{"formula": "ordered In0.25Ga0.75Se0.75S0.25", "sg": "P3m1", "case": "-1.2% biaxial strain in the (0001) plane", "xc": "PBE+D3(BJ)", "theoretical lowest direct band-gap energy E_dir [eV]": 1.042}
{"formula": "Fe4Co3Mn", "sg": "Im-3m", "xc": "PBEsol", "magnetic moment [Bohr magnetons per atom]": 2.17}
{"formula": "ordered Zr0.25Hf0.75O2", "sg": "P-4m2", "xc": "rSCAN", "remark": "doubtful", "hole effective mass (harmonic mean over directions) [mₑ]": 2.215}
{"formula": "ordered ZnTe0.5S0.5", "sg": "Cm", "xc": "PET-OMat-S (machine-learned potential)", "volume [Å^3/atom]": 24.5}
{"formula": "TaVS5", "sg": "I4mm", "case": "at 8 GPa", "xc": "SCAN", "near-Fermi-level density of states (DOS, window half-width ≈ 0.2 eV) [states/eV per atom]": 0.432}
{"formula": "t-ZrO2", "case": "+1.5% biaxial strain in the (110) plane", "xc": "B3LYP", "theoretical energy band gap [eV]": 5.95, "experimental value": "unstrained ZrO2 (tetragonal, P42/nmc): band gap 5.8 eV"}
{"formula": "ZrSnS4", "case": "sheet", "xc": "optB88-vdW", "IP [eV]": 6.64}
{"formula": "HfSi", "sg": "Cmmm", "case": "on the lattice of TiSi", "xc": "PW91", "near-Fermi-level density of states (DOS, window half-width ≈ 0.2 eV) [states/eV per atom]": 0.326}
{"formula": "Cd4Mg2S3Se3", "sg": "P3m1", "xc": "PBE", "hole effective mass (harmonic mean over directions) [mₑ]": 0.399}
{"formula": "CSi9", "sg": "I-4", "xc": "LDA", "hole effective mass (harmonic mean over directions) [mₑ]": 0.362}
{"formula": "MgAl2SiO6", "sg": "P-3m1", "case": "+3% biaxial strain in the (0001) plane", "xc": "r2SCAN", "average electron effective mass [mₑ]": 0.44}
{"formula": "Zn3Al5", "sg": "P2/m", "case": "on the lattice of Cd3Al5", "xc": "optB88-vdW", "remark": "doubtful", "near-Fermi-level density of states (DOS, window half-width ≈ 0.2 eV) [states/eV per atom]": 0.398}
{"formula": "Ti3AlN", "sg": "Pm-3m", "xc": "MACE-MPA-0 (machine-learned potential)", "formation energy from the elements [eV atom⁻¹]": -1.03}
{"formula": "ordered Ba0.5Sr0.5O", "sg": "Imma", "case": "C2/m order", "xc": "PBEsol", "remark": "doubtful: it includes the strain energy of another functional's geometry", "energy difference ΔE with respect to the R-3m ordered configuration [meV/atom]": 13.07}
{"formula": "NbWO4", "sg": "I-4m2", "case": "+0.8% biaxial strain in the (001) plane", "xc": "r2SCAN", "theoretical energy band gap [eV]": 0.00}
{"formula": "Sr2CaMoO6", "sg": "Fm-3m", "case": "at 3 GPa", "xc": "PBE0@PBE", "theoretical lowest direct band-gap energy E_dir [eV]": 4.649, "experimental value": "Sr2CaMoO6 (P21/c) at ambient pressure: band gap 2.7 eV (powder, diffuse reflectance)"}
{"formula": "Zr2TiS6", "sg": "P-3m1", "xc": "PBE", "volume [Å^3/atom]": 18.5}
{"formula": "ordered Ga0.5Al1.5O3", "sg": "R3", "case": "+3% shear strain between [11-20] and [1-100]", "xc": "HSE06@PBE", "remark": "doubtful: the step to a band edge, which was taken from another method's bands, may not hold here", "theoretical energy band gap [eV]": 6.61, "experimental value": "Ga0.5Al1.5O3 (alloy, R-3c): band gap 7.88 eV (film, XPS energy-loss onset)"}
{"formula": "ordered In0.5Ga0.5Bi", "sg": "P3m1", "xc": "PBE+D3(BJ)", "near-Fermi-level density of states (DOS, window half-width ≈ 0.2 eV) [states/eV per atom]": 0.083}
{"formula": "RhCo", "sg": "P-3m1", "xc": "PBEsol", "near-Fermi-level density of states (DOS, window half-width ≈ 0.2 eV) [states/eV per atom]": 1.366, "spin polarization P close to the Fermi level [%]": -20.79, "largest on-site spin moment [μ_B]": 1.815}
{"formula": "RhNiAl2", "sg": "P4/mmm", "xc": "RPBE", "near-Fermi-level density of states (DOS, window half-width ≈ 0.2 eV) [states/eV per atom]": 0.454, "Fermi velocity averaged over the Fermi surface [10⁵ m/s]": 4.554}
{"formula": "ordered In0.75Ga0.25Se0.75S0.25", "sg": "P3m1", "xc": "SevenNet-l3i5+D3(BJ) (machine-learned potential)", "formation energy from the elements [eV atom⁻¹]": -0.52}
{"formula": "A15 V3Ge", "sg": "Pm-3n", "xc": "PET-OMat-S (machine-learned potential)", "volume [Å^3/atom]": 13.5, "experimental value": "volume 13.69 Å³/atom (diffraction)"}
{"formula": "CsCrS2", "sg": "R-3m", "xc": "PBE", "average electron effective mass [mₑ]": 0.54}